[r²SCAN] LiSnS2 in R-3m: Re(ε) at 633 nm = 7.5, ε″(633 nm) = 0.22
[r²SCAN+rVV10] Tl3Mn2ZrSe6 in C2/m: D(E_F) with spin-orbit interaction = 0.30 per eV per atom
[r²SCAN] Co2C in Pnnm: resistivity × MFP, worst axis = 29.5 ×10⁻¹⁶ Ω m²
[r²SCAN+rVV10] AcPdSb in P63/mmc: formation energy per atom = -1.3 eV per atom
[r²SCAN+rVV10] Rb2CeI6 in P2_1/c: Rb 4p PDOS per atom integrated over occupied states = 6.0, occupied Rb 4p band center relative to the valence band maximum = -9.71 eV, Ce 5d PDOS per atom integrated over occupied states = 2.1, Ce 4f PDOS per atom integrated over occupied states = 1.1, occupied Ce 4f band center relative to the valence band maximum = -0.46 eV, I 5p PDOS per atom integrated over occupied states = 5.3
[r²SCAN] La3Ir2Ge4 in C2/m: Im ε_inter at ħω = 3 eV = 13, Im ε_inter at ħω = 5 eV = 9.5
[r²SCAN] Eu2AlTiO6 in P21/c: magnitude of the Ti quadrupole coupling constant = 2.07 MHz, highest NQR transition frequency for Ti = 0.442 MHz
[r²SCAN+rVV10 shifted to the HSE06 gap] Ba6Sb3As in P21/c: calculated offset of the absorption onset above the band gap = 0.16 eV, direct optical absorption onset E_onset at 10 μm⁻¹ = 1.95 eV, α at 589 nm (direct transitions only) = 16 per μm, maximum theoretical PV efficiency for a 0.5-micrometer-thick absorber (direct absorption only) = 28.6 %
[r²SCAN] Fe4CoIr5 in Pmmm: largest sphere-integrated spin magnetic moment = 3.26 μB
[r²SCAN+U+rVV10] MnWO4 in C2/c: average volume per atom = 11 Å3/atom [experiment: MnWO4 (P2/c): volume 11.58 Å³/atom (diffraction)]
[HSE06] BaP3 in C2/m: calculated minimum direct energy gap = 1.29 eV, calculated energy gap including spin-orbit interaction = 1.17 eV
[r²SCAN] EuGaTeO6 in P312: magnetization M = 0.7 μ_B/atom
[r²SCAN+rVV10 shifted to the HSE06 gap] TlCu2TcCl8 in P-1: index of refraction at 14° to the b-axis for a wavelength of 589 nm = 2.16, refractive index at 36° from [001] at a wavelength of 589 nm = 2.35, 589 nm refractive index along an indicatrix axis inclined at 17° to a = 2.61
[r²SCAN] Na3AlB4O9 in P2_1/m: electric field gradient V_zz at Al = -1.05 ×10²¹ V/m², EFG asymmetry (Al) = 0.61, magnitude of the Al quadrupole coupling constant = 3.71 MHz, highest NQR transition frequency for Al = 1.05 MHz
[r²SCAN] TiPd3Be2 in P4/mmm: Im ε_inter at ħω = 3 eV = 14, Im ε_inter at ħω = 5 eV = 7.7
[r²SCAN+rVV10 shifted to the HSE06 gap] CsLiBr2 in P4/nmm: direct optical absorption onset E_onset at 1 μm⁻¹ = 5.87 eV, calculated offset of the absorption onset above the band gap = 0.34 eV, direct optical absorption onset E_onset at 10 μm⁻¹ = 6.51 eV, α at 589 nm (direct transitions only) = 0.00 per μm, maximum theoretical PV efficiency for a 0.5-micrometer-thick absorber (direct absorption only) = 0.0 %
[r²SCAN] K2Pb(OH)6 in R-3: elastic stiffness C15 = -1.6 GPa
[r²SCAN] Sc6Zr2Ti in P4_2/mnm: electric field gradient V_zz at Zr = -2.12 ×10²¹ V/m², EFG asymmetry (Zr) = 0.94, magnitude of the Zr quadrupole coupling constant = 9.03 MHz, highest NQR transition frequency for Zr = 2.41 MHz, electric field gradient V_zz at Ti = 1.04 ×10²¹ V/m², EFG asymmetry (Ti) = 0.25
[r²SCAN+rVV10] Sr4SeBr6 in P4_2/nmc: Se 4p PDOS per atom integrated over occupied states = 5.5, occupied Se 4p band center relative to the valence band maximum = -0.10 eV, Br 4p PDOS per atom integrated over occupied states = 5.8, occupied Br 4p band center relative to the valence band maximum = -1.97 eV
[r²SCAN] AgCrSe2 in R3m: B/G = 2.75, longitudinal sound velocity = 4.11 km/s, shear sound velocity = 2.03 km/s, average sound speed v_avg = 2.28 km/s, θ_Debye = 246 K, minimum lattice thermal conductivity = 0.59 W/m·K [experiment: longitudinal speed of sound 3.65 km/s (at room temperature, by the ultrasonic pulse-echo method), transverse speed of sound 1.783 km/s (295 K, ultrasonic pulse-echo), mean speed of sound 2.003 km/s (295 K, Debye average of pulse-echo speeds of sound), Debye temperature 172 K (polycrystal, from elastic constants, from pulse-echo speeds of sound at room temperature)]
[r²SCAN] Ni3Te2 in Ibam: Ni 3d PDOS per atom integrated over occupied states = 8.9, normalized first moment of the occupied Ni 3d projected density of states about E_F = -1.87 eV, Te 5s PDOS per atom integrated over occupied states = 1.8, normalized first moment of the occupied Te 5s projected density of states about E_F = -12.62 eV, Te 5p PDOS per atom integrated over occupied states = 4.3, normalized first moment of the occupied Te 5p projected density of states about E_F = -4.79 eV
[r²SCAN] SrNi3Sn2 in C2/m: unscreened free-electron (Drude) plasma energy = 3.40 eV, lowest of the three principal unscreened plasma energies = 2.09 eV, energy of the lowest-lying plasmon = 12.55 eV, −ε′/ε″ (633 nm) = 0.32, solar absorptance α_s (opaque) = 43 %, visible light transmission (VLT) through a 10 nm film = 43 %
[r²SCAN] YNiSn in P-62m: Im ε_inter at ħω = 0.5 eV = 12, Im ε_inter at ħω = 0.75 eV = 9.7, Im ε_inter at ħω = 1 eV = 25, Im ε_inter at ħω = 1.25 eV = 43, Im ε_inter at ħω = 1.5 eV = 33, Im ε_inter at ħω = 2 eV = 20
[r²SCAN] Nb2Ir2In in P4/mbm: ħω_p = 3.77 eV, rms electron group velocity at E_F = 4.42 ×10⁵ m/s, product of resistivity and mean free path = 16.2 ×10⁻¹⁶ Ω m², plasma frequency along the direction where it is lowest = 3.63 eV, ħω_p (max) = 4.02 eV, ρλ product along the best axis = 13.9 ×10⁻¹⁶ Ω m²